Fe2Pd4GaSb (R-3m) / r²SCAN / D_calc 9.98 g/cm^3 / E_compound − E_competing phases 153 meV per atom / E_coh per atom 4.16 eV per atom / N(EF) 0.43 per eV per atom
TaTe2Br6 (P-1) / r2SCAN+rVV10 / mean atomic volume 32.6 Å3/atom [measured: volume 32.77 Å³/atom (diffraction)]
Fe8K3F24 (C2) / HSE06 / HSE06 band gap 0.93 eV
FeMnP (P4/nmm) / r²SCAN / max. atomic moment 3.71 μB / saturation magnetization 0.56 T / unsigned degree of spin polarisation at EF 20 % / energy change from FM to the most stable non-FM ordering -108 meV per magnetic atom [measured: FeMnP (Pnma): ordered moment 2.6 μB (for Mn)]
Li5BO4 (Pmmn) / r²SCAN / D_calc 2.29 g/cm^3 / E_compound − E_competing phases 50 meV per atom / E_coh per atom 4.78 eV per atom
CdBaAsF (P4/nmm) / HSE06 / mean atomic volume 23.6 Å3/atom
KCr5Se8 (C2/m) / r²SCAN / max. atomic moment 2.94 μB / saturation magnetization 0.57 T / energy change from FM to the most stable non-FM ordering 3 meV per magnetic atom
NiTeCl (P42/mmc) / r²SCAN / formation energy -0.54 eV per atom
Zr2Cu (Fddd) / r²SCAN / calculated band gap Eg 0.00 eV [measured: Zr2Cu (I4/mmm): band gap 0 eV (a metal, no gap)]
FeLi3Se2I2 (Pmc21) / r2SCAN+rVV10 / total magnetic moment per atom 0.00 μ_B/atom
Sc2LiKTe4 (R-3m) / HSE06 / calculated lowest direct bandgap 2.15 eV
TcAl2 (I4/mmm) / r²SCAN / mean atomic volume 14.3 Å3/atom
Sc5Ta3N6 (R-3m) / r²SCAN / mean atomic volume 12.3 Å3/atom
Hg4CdO5 (C2) / HSE06+D3 / formation energy -0.44 eV per atom
Na5CoO5C (Pmm2) / r²SCAN / total magnetic moment per atom 0.00 μ_B/atom
Pb9C36ClF17 (P1) / r2SCAN+rVV10 / mean atomic volume 13.1 Å3/atom
AuTlF4 (P31) / r²SCAN / D_calc 7.11 g/cm^3 / E_compound − E_competing phases 64 meV per atom / E_coh per atom 3.04 eV per atom
CuBaSb2 (I4/mmm) / PBE / calculated band gap Eg 0.00 eV
K2P4S11 (P1) / HSE06 / calculated band gap Eg 3.10 eV
As2TeSe2 (Cm) / r²SCAN / total magnetic moment per atom 0.00 μ_B/atom
Mn2NaF5 (P-1), element: Mn / PBEsol+U+V / average U value from linear response theory 5.45 eV / mean extended Hubbard parameter V for metal–ligand pairs (linear response) 0.98 eV / d character of the VBM (PBEsol+U+V) 52 %
LiHf2AsS3 (P21/m) / HSE06 / calculated band gap Eg 0.71 eV
Al3NiMg2La4 (Immm) / r²SCAN / D_calc 4.55 g/cm^3 / E_compound − E_competing phases 111 meV per atom / E_coh per atom 3.74 eV per atom / N(EF) 0.78 per eV per atom
ZnPt2Sc (Fm-3m), spin polarization neglected / PBE / mean atomic volume 16.2 Å3/atom